Calculations on V2C [P-3m1] with SevenNet-l3i5 (machine-learned potential) yield a lowest Γ-point phonon frequency excluding acoustic modes (imaginary reported as negative) of 216.6 1/cm. With PET-OMAD-S (machine-learned potential), we obtain for Al4CuPd3La2 [P-4m2] a formation energy per atom of -0.70 eV per atom. With HSE06 hybrid DFT, we obtain for CuAgBrI [P3m1] a CBM effective mass of 0.23 mₑ. With GW (G0W0@r2SCAN), we obtain for ZnSnTe2 [P63mc] a calculated lowest direct bandgap of 0.969 eV. Calculations on In7GaSe4S4 [P3m1] (at 1 GPa) with HSE06+D3 yield a ΔV/V_0 of -4.091 %. Calculations on GaAl3N3P [P1] with DFT (PBEsol) yield a formation energy per atom of -0.90 eV per atom. With LAK, we obtain for ordered In0.25Al0.75As0.25Sb0.75 [R3m] (same cell size and shape as InAl3PSb3) a calculated electronic band gap of 1.16 eV. Calculations on PdTe [F-43m] with r2SCAN meta-GGA yield a polycrystalline longitudinal sound velocity of 3.315 km s⁻¹, a polycrystalline shear wave velocity of 0.591 km s⁻¹ and a Debye temperature from elastic constants of 67.12 K. When PdTe (NiAs-type hexagonal, P63/mmc) is measured, the Debye temperature is 213 K (single crystal, calorimetric, low-temperature specific heat). With HSE06 hybrid DFT, we obtain for In2AuIrLi4 [P-6m2] (same cell size and shape as Mg4IrAuIn2) a calculated electronic band gap of 0.00 eV. With PET-MAD-S 1.6 (machine-learned potential), we obtain for B1 InP ((001) biaxial strain, ε_∥ = -1.5%, ε_⊥ = 0) a strain energy E_s of 6.011 meV/atom and an avg. in-plane stress (+ = tension) of -3.242 GPa. With revTPSS, we obtain for InPdCaGe [R3m] a calculated electronic band gap of 0.00 eV. Calculations on GaRuMnNb [F-43m] (biaxially strained by -4.5% in the (001) plane) with PBEsol+DMFT yield a largest long-lived d-shell local moment in the paramagnetic state of 1.183 Bohr magnetons, a largest instantaneous d-electron local moment of 2.225 Bohr magnetons and a ratio of the quasiparticle effective mass to the band mass of 1.974. With PET-OMat-S (machine-learned potential), we obtain for AlTa2 [I4/mmm] a c44 of 92.36 GPa and a Poisson's ratio (Voigt–Reuss–Hill average) of 0.312. Calculations on Zr2Te [Cmcm] (biaxially strained by -1.5% in the (010) plane) with r2SCAN meta-GGA yield an electronic density of states near the Fermi level (within about 0.2 eV) of 0.567 states/eV per atom, a strain energy E_s of 5.887 meV/atom and an avg. in-plane stress (+ = tension) of -2.862 GPa. Calculations on Cu3Pt2Co [Pmmm] (biaxially strained by +1% in the (001) plane) with r2SCAN meta-GGA yield a magnetic moment per atom of 0.43 μB per atom. With MACE-MPA-0 (machine-learned potential), we obtain for ordered Si1.5Sn0.5C [P3m1] (biaxially strained by +0.75% in the (0001) plane) a volume per atom of 15.8 A^3/atom.